DFT results

Within SevenNet-0 (machine-learned potential), Ag2CuNi (space group P4/mmm) (at 16 GPa) is found to have a mean atomic volume of 13.3 Å³ per atom.

Within MACE-MPA-0 (machine-learned potential), Pt<sub>3</sub>NiGeSi<sub>3</sub> (space group #6) (-0.8% (001) biaxial strain) is found to have a mean atomic volume of 14.8 Å³ per atom.

Ag (2.5 GPa) was studied in EAM (force field), where its mean atomic volume equals 16.7 Å³ per atom. When Ag (Fm-3m) at ambient pressure is measured, the volume is 16.87 Å³/atom (diffraction).

YCo5 (space group P6/mmm) was studied in MACE-MPA-0 (machine-learned potential), where its mean atomic volume equals 13.8 Å³ per atom. When it is measured, the volume is 14.02 Å³/atom (diffraction).

WTiO<sub>4</sub> (space group #65) was studied in GGA-PBE, where its mean atomic volume equals 11.1 Å³ per atom.

Within PW91, AgAl (space group #187) (+0.8% (0001) biaxial strain) is found to have a mean atomic volume of 17.3 Å³ per atom. In experiments on unstrained AgAl (R-3m), the volume is 17.18 Å³/atom (diffraction).

Within DFT-LDA, RbLaSn<sub>2</sub>O<sub>6</sub> (space group #121) is found to have a mean atomic volume of 13.1 Å³ per atom.

Cd<sub>4</sub>Zn<sub>2</sub>SSe<sub>5</sub> (space group #156) (-0.5% (0001) biaxial strain) was studied in GGA-PBEsol, where its mean atomic volume equals 25.5 Å³ per atom.

Si8C5Ge3 (space group Cm) (+2.4% uniaxial strain along [001]) was studied in GGA-PBEsol, where its mean atomic volume equals 13.7 Å³ per atom.

Within MACE-MPA-0+D3(BJ) (machine-learned potential), AgLi<sub>3</sub>H<sub>8</sub>N<sub>4</sub> (space group #82) (-1.5% (001) biaxial strain) is found to have a mean atomic volume of 8.5 Å³ per atom.

Li<sub>7</sub>TaO<sub>6</sub> (space group #146) (-0.5% uniaxial strain parallel to [0001]) was studied in DFT-LDA, where its mean atomic volume equals 8.8 Å³ per atom.

Within GFN1-xTB (tight binding), SnGeSi<sub>6</sub> (space group #8) is found to have a mean atomic volume of 23.3 Å³ per atom.

TiP (space group #225) was studied in GGA-PBEsol, where its mean atomic volume equals 15.0 Å³ per atom.

Within GGA-PBEsol, GaAlAs<sub>2</sub> (space group #8) (-1.6% (100) biaxial strain) is found to have a mean atomic volume of 22.4 Å³ per atom.

Within DFT-LDA, InBN2 (space group R3) is found to have a mean atomic volume of 12.0 Å³ per atom.

CdHgTe<sub>2</sub> (space group #115) (4 GPa) was studied in PBE+D3, where its mean atomic volume equals 32.0 Å³ per atom.